DFT results

Crystal  Space group  Case  experimental value  Functional  Atomic volume [Å3/atom]
NiMo  P4/mmm  -  -  PBEsol  12.7
Ni₂Co₂RuSi₁₀  #107  (001) in-plane biaxial strain of -2.25%  -  SevenNet-0 (machine-learned potential)  13.4
ScNbPS2  R3m  -0.5% biaxial strain in the (0001) plane  -  optB88-vdW  19.6
TaWMoC3  P3m1  -  -  PBE  10.7
AlN  F-43m  +2.4% uniaxial strain along [111]  unstrained AlN (P63mc): volume = 10.43 Å³/atom (diffraction)  MACE-MPA-0 (machine-learned potential)  10.9
PtPdGe  #38  -  -  PET-MAD-S 1.6 (machine-learned potential)  15.3
AuHfTeSe  #160  at 8 gigapascals  -  MACE-MPA-0 (machine-learned potential)  21.4
WInAl₅O₁₂  #1  -  -  PET-OMat-S (machine-learned potential)  10.0